First-principles data

Measurements on GaInP2 (R3m) find a band gap of 1.85 eV (CuPt-ordered, 298 K, ordered alloy, smallest gap observed). CuPt-type GaInP2 was studied in hybrid DFT (HSE06), where its computed bandgap energy equals 1.41 eV.

Within HSE06@PBE, aluminum monoselenide [C2/m] is found to have a computed bandgap energy of 1.92 eV.

In the lab, bulk NiAl (CsCl structure, Pm-3m) shows a band gap of 0 eV (metallic, no gap). A (110)-oriented surface of B2 NiAl (10.2 Å thin film) was studied in DFT (r2SCAN), where its computed bandgap energy equals 0.00 eV.

Within HSE06@PBE, a (110)-oriented surface of NaRbF2 [P4/mmm] (5.3 Å thin film) is found to have a computed bandgap energy of 6.32 eV.

Al2Ga2InSb5 [R3m] was studied in PBE+D4, where its computed bandgap energy equals 0.00 eV.

In the lab, bulk LiGaS2 (orthorhombic Pna21) shows a band gap of 4.15 eV (single crystal, optical absorption). The (110) surface of LiGaS2 [Pna21] (10.1 Å film) was studied in HSE06@PBE, where its computed bandgap energy equals 2.98 eV.

YAlO3 [R-3c] was studied in HSEsol, where its computed bandgap energy equals 6.70 eV.

Within DFT (PBEsol), a (110) film of AlSb (about 8 Å thick, with P for the outermost Sb) is found to have a computed bandgap energy of 0.00 eV.